Task: estimate the r2SCAN result for LaRhSn2(001) (Cmcm) (slab thickness = 6.9 Å).
Answer: vacuum work function 4.02 eV

Q: What does HSE06 give for Ge substituting for As (site 1 of 2) in ordered AlP0.5As0.5 (C222) (site fraction 1/12)?
A: The calculated widest gap in the density of states around EF is 1.776 eV and the calculated energy of the lowest unoccupied state relative to the highest occupied state is 0.000 eV.

Q: What does HSE06 give for a neutral vacancy on the S sublattice (site 4 of 4) in a sheet of ScPS4 (supercell of 36 atoms) (remark: doubtful)?
A: The electron affinity (EA) is 4.19 eV.

Task: estimate the SevenNet-l3i5 (machine-learned potential) result for Sb substituting for Sn in ordered Sr0.5Ca0.5Pd2Sn (P-6m2) (site fraction 1/8).
Answer: energy of substitution -0.16 eV

Task: estimate the r2SCAN result for a neutral N interstitial in Co2AlGe2 (P-3m1) (30-atom cell, from the pure elements) (remark: doubtful: it includes the strain energy of another functional's geometry).
Answer: energy of formation 1.62 eV

Task: estimate the PBEsol result for the (11-20) surface of Zr4SiC2P (P-6m2) (6.7 Å film).
Answer: density of states within about 0.2 eV of the Fermi energy 0.522 states/eV per atom

Q: What does SevenNet-l3i5 (machine-learned potential) give for ScNb2O6(001) (P21/c) (slab thickness = 5.7 Å)?
A: The specific surface energy is 0.80 J/m².

Q: What does r2SCAN give for a (010) film of InAuZrTe3 (about 8 Å thick (on the ordered crystal's own axes), with Ag for the outermost In)?
A: The vacuum work function is 4.25 eV.

Q: What does PBEsol give for ordered Si0.5Ge0.5O2 (Cmmm)?
A: The cell length a is 6.084 Å, the lattice parameter b is 6.141 Å and the c lattice constant is 2.795 Å.

Task: estimate the WC result for the (110) surface of CoNi2Sn4 (C2/m) (7.6 Å film).
Answer: density of states within about 0.2 eV of the Fermi energy 0.784 states/eV per atom

Q: What does r2SCAN give for Cd substituting for Zn (next to 4 Se) in Zn4SSe3 (Amm2) (1 in 16)?
A: The cell length a is 3.977 Å, the lattice parameter b is 7.960 Å, the c lattice constant is 11.25 Å, the mean dopant-site bond length (CN = 4) is 2.590 Å and the atomic volume change ΔΩ/Ω0 is 1.574 %.

Task: estimate the PET-OMAD-S (machine-learned potential) result for Pd2Ag2Al (I4/mmm).
Answer: formation energy per atom -0.49 eV per atom

Q: What does PBEsol give for Li substituting for V in V2GaC (P63/mmc) (1 in 16)?
A: The density of states within about 0.4 eV of the Fermi energy is 0.535 states/eV per atom.

Q: What does HSE06 give for Ge substituting for Al (site 1 of 2) in alpha′-AlH3 (site fraction 1/18)?
A: The calculated widest gap in the density of states around EF is 2.757 eV and the calculated energy of the lowest unoccupied state relative to the highest occupied state is 0.000 eV.
In the lab, undoped AlH3 (R-3c) shows an optical gap of 3.72 eV (powder, UV-vis diffuse reflectance absorption edge).

Q: What does PBEsol give for a thin (010)-oriented layer of LuYO4 (approximately 7 Å thick, indexed in the ordered unit cell, with Dy on the outermost Lu sites)?
A: The largest local magnetic moment (spin contribution) is 4.771 μB.

Task: estimate the PBEsol result for a neutral vacancy on the Sn sublattice in CaCuSn (P31m) (supercell of 27 atoms).
Answer: density of states within about 0.4 eV of the Fermi energy 0.514 states/eV per atom

Task: estimate the r2SCAN result for the (010) surface of NaNiO2 (P21/c) (7.5 Å film).
Answer: vacuum work function 3.81 eV

Q: What does PBEsol+D3(BJ) give for Cl substituting for F in Rb2PbZnF6 (Fm-3m) (site fraction 1/24) (remark: doubtful: it includes the strain energy of another functional's geometry)?
A: The energy of substitution is 2.05 eV.

Task: estimate the LDA result for Ti2Ni3 (Cmcm).
Answer: density of states within about 0.4 eV of the Fermi energy 0.844 states/eV per atom

Q: What does vdW-DF2 give for P substituting for S (6-fold site) in ikunolite (Bi4S3) (site fraction 1/12) (remark: doubtful: it includes the strain energy of another functional's geometry)?
A: The energy of substitution is 1.46 eV.

Task: estimate the HISS result for Heusler MnRh2Al(110) (slab thickness = 8.4 Å) (remark: doubtful: it includes the strain energy of another functional's geometry).
Answer: specific surface energy 2.08 J/m²

Task: estimate the HSE06 result for the (100) surface of Cu7Al3 (C2/m) (12.8 Å film).
Answer: calculated bandgap 0.00 eV

Q: What does WC give for Ta substituting for Ga in Ga2Te5 (I4/m) (site fraction 1/8) (remark: doubtful: it includes the strain energy of another functional's geometry)?
A: The energy of substitution is 2.26 eV.

Task: estimate the r2SCAN result for Hg substituting for Zn (site 2 of 2) in ZnAs2 (P21/c) (1 in 16).
Answer: cell length a 9.317 Å, lattice parameter b 7.704 Å, c lattice constant 8.044 Å, mean dopant-site bond length (CN = 4) 2.635 Å and atomic volume change ΔΩ/Ω0 1.028 %